Simulation summary

With PBEsol, we obtain for sulvanite-type copper tantalum sulfide a lattice constant a of 5.441 Å. Experimentally, it has a = 5.514 Å (powder).